Calculated properties

At the r2SCAN+rVV10 level, ZrGeTe in No. 129 (+2.4% uniaxial strain along [001]) shows a V/N of 21.8 Å³ per atom. When unstrained ZrGeTe (P4/nmm) is measured, the volume is 21.42 Å³/atom (diffraction).